Calculated properties

Compound & Space group & Theory & Total magnetic moment per atom [μB per atom] & measured \\
\hline
Cs2MgMnF6 & P4/mmm & r2SCAN+U & 0.0 & - \\
EuGd2O4 & Cmcm & GGA-PBE & 1.0 & EuGd2O4 (Pnma): saturation moment per atom = 3 μB (powder, in a saturating field, DC magnetization down to 2 K) \\
SrIrSi & P4/nmm & r²SCAN & 0.0 & - \\
MnIrGe & Pnma & r²SCAN & 1.3 & - \\